Calculated properties

monoclinic Cu8Al (space group C2/m) by EAM (force field) → bulk modulus 98 GPa
ScNb2O6 (space group P21), +2% uniaxial strain along [100] by r2SCAN → volume 12 Å³/atom
trigonal V3WSi2C6 (space group P3m1), P3m1 order with 17% unlike pairs by rMS-RPBEl (remark: doubtful: the average over energy may be far from the value at the Fermi level itself, and can even change the other way) → density of states within about 0.4 eV of the Fermi level 0.466 states/eV per atom
tetragonal Pb4CdTe5 (space group I4/mmm), +2% biaxial strain in the (001) plane by WC → computed smallest direct gap 0.891 eV
hexagonal LuVN2 (space group P6_3/mmc), on the lattice of LuNbN2 by PBEsol → bulk modulus 163 GPa
tetragonal Fe5Pt4Ni4 (space group I4/m) by BEEF-vdW → net magnetic moment 1.4 μB/atom
cubic TaCoNiTi (space group F-43m) by PBEsol → elastic constant C12 202.6 GPa, elastic constant C44 36.57 GPa, largest spin moment on one atom 0.759 μB, Poisson's ratio (Hill average) 0.471, longitudinal speed of sound in a polycrystal 4.528 km/s, transverse speed of sound in a polycrystal 1.058 km/s
Y3GaO6 (space group Cmc21), +2% biaxial strain in the (001) plane by PBEsol → mean electron effective mass 0.45 m_e
AgAl3In2Se8 (space group P-4) by HSE06 → lattice constant a 5.651 Å, lattice constant c 11.79 Å, density 4.632 g/cm³, mean distance to the nearest neighbour 2.428 Å
tetragonal Fe8Cd (space group I4/mmm) by PBEsol → computed band gap 0.0 eV
orthorhombic Au2HgSiSe4 (space group Pmn2_1) by EV93 → mean electron effective mass 0.47 m_e
tetragonal Pb2ZrO4 (space group I4/mmm), at 12 GPa by GW (G₀W₀@PBEsol) → computed smallest direct gap 2.433 eV
cubic CoIrAl (space group F-43m), spins parallel by LDA → volume 15 Å³/atom
monoclinic GaAl6NP6 (space group Cm) by MACE-MPA-0 (machine-learned potential) → bulk modulus 100 GPa
Zn7S2Te5 (space group R3m) by MACE-MPA-0 (machine-learned potential) → formation energy -0.5 eV/atom
Mo3Sn2S3Se7 (space group P3m1) by rev-vdW-DF2 → formation energy -0.4 eV/atom
trigonal NaLi2IrH6 (space group P-3m1) by LDA → bulk modulus 28 GPa
cubic SrCd5 (space group F-43m) by PET-OMat-S (machine-learned potential) → formation energy -0.2 eV/atom
tetragonal GaAl4N2As3 (space group I-4m2) by HSE06 (remark: without LO-TO splitting) → highest zone-center phonon frequency 575 cm-1
orthorhombic Fe5RuPd4 (space group Cmmm), -3% biaxial strain in the (100) plane by r2SCAN → density of states within about 0.2 eV of the Fermi level 0.793 states/eV per atom, spin polarisation near the Fermi level -23.65 %, largest spin moment on one atom 3.148 μB
Ag3PSe4 (space group Pmn21) by PBEsol → volume 23 Å³/atom
tetragonal ordered AlP0.5Sb0.5 (space group I-42d), -2.4% uniaxial strain along [100] by HSE06 → computed smallest direct gap 1.870 eV, hole mass (harmonic mean over directions) 0.303 m_e, energy relative to the unstrained cell 3.279 meV/atom, uniaxial stress, positive in tension -1.731 GPa
N-Nb2O5, -1.5% biaxial strain in the (100) plane by PBEsol → volume 14 Å³/atom; vs experiment: unstrained Nb2O5 (C2/c): volume = 11.91 Å³/atom (diffraction)
tetragonal SrMg2Cu2 (space group I4/mmm) by MS-PBEl → formation energy -0.1 eV/atom
orthorhombic Ag2UO4 (space group Cmmm) by r²SCAN+D3(BJ) (remark: doubtful) → hole mass (harmonic mean over directions) 1.528 m_e
cubic VMnFeMg (space group P-43m) by LDA (remark: doubtful: it includes the strain energy of another functional's geometry) → formation energy 0.3 eV/atom
rhombohedral CaFe2BiO6 (space group R3), spins ferromagnetic by PBEsol → net magnetic moment 0.6 μB/atom
In3Ga4AlN8 (space group Pm) by mBJ → onset of strong absorption (10 per μm) 3.574 eV, reflectance at 589 nm 17.52 %, refractive index at 589 nm 2.434, extinction coefficient at 589 nm 0.105, refractive index at 193 nm 2.422, extinction coefficient at 193 nm 0.902
rhombohedral Mn2Fe3Pt3 (space group R-3m) by PBEsol (remark: not the ground state) → formation energy 0.1 eV/atom
monoclinic SnH2F2 (space group C2/c) by DD-r²SCANH → computed band gap 8.2 eV
trigonal Ba2CoZnO2S2 (space group P3m1) by WC → net magnetic moment 0.4 μB/atom
TaS2 (space group R-3m), +2% uniaxial strain along [0001], other dimensions held by LDA → computed band gap 0.0 eV